formula, space group, system, expt., functional, remark, result
AgInTeSe, I212121, -, -, G₀W₀@r2SCAN (with r2SCAN's spin-orbit coupling added), -, computed least direct gap by G0W0 with spin-orbit coupling 0.81 eV; computed excess of the least direct gap over the band gap by G0W0 with spin-orbit coupling 0.00 eV
LaNiIn4, Cmcm, "(150) facet, no spin", -, r2SCAN+rVV10, -, work function 3.9 eV
CdZn4Se5, I-4m2, "wavelength: 580, thickness: 500, diameter: 5, bias: 0, gap: G0W0, bands: semilocal", -, "a photodiode's simulation (drift-diffusion, with G0W0's gap and AMSET on r2SCAN's bands)", "for evenly absorbed light, since the calculation absorbs none", photodiode bandwidth 13.04 GHz; saturation current density 3033.3 A/cm²
Y2PdSb2, R3m, -, -, r2SCAN meta-GGA, -, volume 27 Å³ per atom
InSiTe, R-3m, -, -, r2SCAN+rVV10, -, shear modulus 21 GPa; Young's modulus 51 GPa
Sc3CuGa2, P-3m1, -, -, r2SCAN meta-GGA, -, bulk modulus 89 GPa
BaY2PtO5, P4/mbm, -, -, r2SCAN meta-GGA, -, computed band gap 3.1 eV
NdScGe, I4/mmm, -, -, r2SCAN meta-GGA, -, volume 25 Å³ per atom
GeAs2, Pbam, -, band gap = 1.06 eV, G₀W₀@r2SCAN, -, "electrons' onset of fast impact ionisation by G0W0 4.39 eV; computed band gap by G0W0, as the ionisation rates use it 1.36 eV; holes' onset of fast impact ionisation by G0W0 4.1 eV; lifetime of electrons 15 eV above the conduction bottom by G0W0 0.48 fs"
MgZnS2, Pna21, -, -, Slack's formula on r2SCAN's elastic constants, -, lattice thermal conductivity at 300 K by Slack's formula 1.94 W/(m K)
Cu2Ga2Te3Se, C2, -, -, HSE06 hybrid DFT, -, computed band gap 1.3 eV
ScSI, Pmmn, -, -, r2SCAN+rVV10, -, shear modulus 19 GPa; Young's modulus 46 GPa
Tm5Y11O24, P1, -, -, DD-r2SCANH, 4f levels left out, excess of the least direct gap over the band gap by DD-r2SCANH 0.03 eV
NiCu6Zn12, R-3, -, -, "r2SCAN+rVV10, for the best-conducting or the mean polarisation", -, energy of the lowest plasmon for the best-conducting or the mean polarisation 12.82 eV
Sc3AsTe2, C2/m, (10-1) facet, -, r2SCAN meta-GGA, -, surface energy 0.5 J/m²
Ca5GeSi2, I4/mcm, (001) facet, -, GGA-PBEsol, -, surface energy 0.9 J/m²